Calculated properties

Task: estimate the N12 result for Sc₅Rh₄Sn (space group P4/mmm, No. 123) (remark: doubtful: it includes the strain energy of another functional's geometry).
Answer: E_f -0.9 eV/atom

Task: estimate the OFR2 result for a Pd₂Zn₅(1 0 0) slab (space group P4/mbm, No. 127) (13.1 Å thick film).
Answer: vacuum work function 4.3 eV

Q: What does r2SCAN-L give for a barium fluosilicate(1 1 0) slab (space group Fm3̄m, No. 225) (12.1 Å thick film)?
A: The ionization potential (IP) is 7.4 eV.

Task: estimate the r2SCAN+rVV10 result for a MgNi₄Ga₃(101̄0) slab (space group R3̄m, No. 166) (5.9 Å thick film).
Answer: calculated bandgap 0.0 eV

Q: What does r2SCAN give for a SrAu₂SnSe₄(0 1 0) slab (space group I222, No. 23) (11.8 Å thick film)?
A: The mean nearest-neighbour (NN) spacing is 2.546 Å, the film thickness measured between the outermost atomic centers is 10.97 Å and the shortest interatomic distance is 2.437 Å.

Q: What does HSE06 give for V_Mn⁰ (next to 3 Ge, 10 Mn and 2 Si) in ordered Mn₅Ge₁.₅Si₁.₅ (space group P6̄2m, No. 189) (32 atoms per supercell)?
A: The DOS within ~0.4 eV of EF is 0.360 states/eV per atom, the spin polarization around the Fermi energy is -40.81 %, the M_tot per cell is 61.97 Bohr magnetons and the maximum local spin moment is 3.801 Bohr magnetons.

Q: What does r2SCAN give for BeCd₂SeTe₂ (space group Imm2, No. 44)?
A: The volume per atom is 29 A^3/atom.

Q: What does PBEsol give for V_P⁰ (site 4 of 5) in a sheet of AsP₅ (As-rich limit, 30-atom supercell)?
A: The E_f is 1.8 eV.

Q: What does BEEF-vdW give for BaZnTiSe₄ (space group P4/nbm, No. 125)?
A: The directionally averaged hole effective mass (harmonic mean) is 0.778 m_e.

Task: estimate the HSE06 result for a monoclinic hafnium(IV) oxide(1 0 0) slab (space group P2₁/c, No. 14) (5.0 Å thick film).
Answer: calculated direct gap Eg,dir 5.272 eV
When bulk HfO2 (monoclinic, P21/c) is measured, the smallest direct gap is 5.61 eV (powder, 300 K, diffuse reflectance).

Q: What does r2SCAN+rVV10 give for a PdNi₅(101̄0) slab (space group P3̄m1, No. 164) (4.4 Å thick film)?
A: The vacuum work function is 4.7 eV.

Q: What does SevenNet-0 (machine-learned potential) give for lead metastannate (space group R3̄, No. 148)?
A: The volume per atom is 19 A^3/atom.
In the lab, PbSnO3 (Fd-3m) shows a volume of 15.39 Å³/atom (diffraction).

Task: estimate the HSE06 result for the (100) surface of YScTe (space group P4/nmm) (6.3 Å film) (remark: doubtful: it includes the strain energy of another functional's geometry).
Answer: surface energy σ 0.9 J/m^2

Task: estimate the r2SCAN result for a Bi-on-Al substitution in B2 RuAl (1/16 substitution).
Answer: DOS within ~0.4 eV of EF 0.693 states/eV per atom

Task: estimate the r2SCAN result for Y6Pd3In23Sn (space group P2/m).
Answer: unit cell dimension a 6.602 Å, b-axis length 12.02 Å and unit-cell edge length c 10.43 Å

Q: What does HSE06 give for the (110) surface of Y5Au4Al (space group P4/mmm) (5.0 Å film)?
A: The calculated bandgap is 0.0 eV.

Task: estimate the mTASK result for Co_Ag in LaAgSeTe (space group P2₁/c, No. 14) (doped with 25% cobalt).
Answer: M_tot per cell 2 Bohr magnetons and maximum local spin moment 2.034 Bohr magnetons

Task: estimate the PBEsol result for Ca₂LaGa₆ (space group P6/mmm, No. 191).
Answer: lowest q = 0 optical phonon frequency ν_opt (minus sign if imaginary) 45.02 cm-1

Task: estimate the PBEsol result for a Mg₂Pd₃Zn₄(0 1 0) slab (space group C2/m, No. 12) (5.9 Å thick film).
Answer: surface energy σ 1.4 J/m^2

Q: What does r2SCAN+rVV10 give for W_Ag (site 2 of 2) in silver tetrathioarsenate (space group Pmn2₁, No. 31) (site fraction 1/12)?
A: The calculated largest energy gap near the Fermi level is 0.809 eV and the calculated HOMO-LUMO gap is 0.000 eV.

Q: What does PBEsol give for Laᵢ⁰ in La₃Pt₂Zn₄ (space group C2/m, No. 12) (27-site supercell, all Δμ = 0 relative to the elemental phases)?
A: The E_f is 1.4 eV.

Task: estimate the HSE06 result for a CoPd₄Al₅(1 0 1) slab (space group P4/mmm, No. 123) (5.8 Å thick film) (remark: doubtful).
Answer: vacuum work function 4.3 eV

Q: What does TASK give for Sn_V in aluminium orthovanadate (space group C2/m, No. 12) (site fraction 1/6)?
A: The M_tot per cell is 1 Bohr magnetons and the maximum local spin moment is 0.649 Bohr magnetons.

Q: What does PBEsol give for L12 UPb₃ (remark: not the ground state)?
A: The DOS within ~0.4 eV of EF is 2.044 states/eV per atom, the spin polarization around the Fermi energy is 63.67 % and the maximum local spin moment is 2.300 Bohr magnetons.
In experiments on it, the ordered moment is 1.7 μB (for U, roughly).